* PtCu4 intermetallic (Immm), Vac(Pt) (q = 0) defect, 35-atom cell: DFT-r2SCAN density of states within about 0.4 eV of the Fermi level 0.336 states/eV per atom
* MgMo4Al (C2/m), neutral Mo-on-Mg antisite, 36-atom cell: DFT-PBE density of states within about 0.4 eV of the Fermi level 0.722 states/eV per atom
* δ-WC: DFT-PBEsol density of states within about 0.4 eV of the Fermi level 0.164 states/eV per atom
* HfCo2 intermetallic (Fd-3m): DFT (LDA) density of states within about 0.4 eV of the Fermi level 1.275 states/eV per atom
* TaC (tantalum carbide) (P6_3mc), B(C) defect (site 1 of 2), 1 in 16: DFT-r2SCAN density of states within about 0.4 eV of the Fermi level 0.327 states/eV per atom
* Ti5Nb2C3N4 (R3m), O(N) defect (site 4 of 4), 25% O: LAK density of states within about 0.4 eV of the Fermi level 0.350 states/eV per atom
* C15 NaAu2, Hf(Na) defect, 1 in 8: DFT-PBE density of states within about 0.4 eV of the Fermi level 0.371 states/eV per atom
* LiMg2Ga intermetallic (Fm-3m), Vac(Li) (q = 0) defect, 32-atom cell: r2SCAN+rVV10 density of states within about 0.4 eV of the Fermi level 0.173 states/eV per atom
* Cu2GaBi intermetallic (P-6m2), Pb(Bi) defect, 1 in 8: AM05 (remark: doubtful) density of states within about 0.4 eV of the Fermi level 0.299 states/eV per atom
* L12 NiPt3 (Pm-3m), Mn(Ni) defect, 1 in 8: DFT-PBEsol density of states within about 0.4 eV of the Fermi level 1.396 states/eV per atom, spin polarisation near the Fermi level -20.76 %, largest spin moment on one atom 3.506 μB
* VPtS4 (vanadium platinum sulfide) (P-3m1): DFT-PBEsol density of states within about 0.4 eV of the Fermi level 0.443 states/eV per atom, spin polarisation near the Fermi level 61.59 %, largest spin moment on one atom 1.068 μB
* TaWMoP3 (Cm), C substituting for P (next to 1 Mo, 3 Ta and 2 W), 16.7% C: DFT-PBE density of states within about 0.4 eV of the Fermi level 0.375 states/eV per atom
* TaSiC2 (P3m1), V substituting for Ta (site 2 of 2), 25% V: DFT-PBEsol density of states within about 0.4 eV of the Fermi level 0.288 states/eV per atom
* VSiC2 (P3m1): DFT-PBE (remark: doubtful: the average over energy may be far from the value at the Fermi level itself, and can even change the other way) density of states within about 0.4 eV of the Fermi level 0.436 states/eV per atom
* HfZrTiN3 (hafnium zirconium titanium nitride) (P3m1), Hf(Ti) (q = 0) defect, 24-atom cell: DFT-PBE density of states within about 0.4 eV of the Fermi level 0.327 states/eV per atom
* β-TiCl3 (P63/mcm): PBE+D3(BJ) (remark: doubtful) density of states within about 0.4 eV of the Fermi level 0.495 states/eV per atom, spin polarisation near the Fermi level 15.41 %
* YInN2 (yttrium indium nitride) (P4/mmm), Zr(In) defect, 1 in 8: DFT-PBE density of states within about 0.4 eV of the Fermi level 0.080 states/eV per atom
* TaMoS2Se2 (P3m1), Nb(Mo) defect, 1 in 4: PBE+D3(BJ) density of states within about 0.4 eV of the Fermi level 0.475 states/eV per atom
* PdNiGeSi (Pmn2_1), As(Si) defect, 1 in 8: DFT-PBE density of states within about 0.4 eV of the Fermi level 0.338 states/eV per atom
* Ti3N2 (titanium nitride) (R-3c): DFT-r2SCAN density of states within about 0.4 eV of the Fermi level 0.477 states/eV per atom
* Ru (Cmcm): DFT-PBEsol density of states within about 0.4 eV of the Fermi level 0.803 states/eV per atom, Drude plasma energy (mean over directions) 8.883 eV, resistivity times mean free path, ρλ (mean over directions) 4.594 10⁻¹⁶ Ω m² [observed: Ru (P63/mmc): product of resistivity and mean free path 5.06 10⁻¹⁶ Ω m² (film, by Fuchs' model, Fuchs-Sondheimer fit of resistivity against thickness)]
* Ba2SrPt3Sb3 (barium strontium platinum antimonide) (R32), Cd(Sb) defect, 1 in 12: DFT-r2SCAN density of states within about 0.4 eV of the Fermi level 0.500 states/eV per atom
* NbW2Mo2 (I4mm), Pb substituting for Mo (next to 4 Nb and 4 W), 10% Pb: DFT-PBE density of states within about 0.4 eV of the Fermi level 0.568 states/eV per atom
* cubic perovskite KCuF3, Au(Cu) defect, 25% Au: DFT-PBE density of states within about 0.4 eV of the Fermi level 0.303 states/eV per atom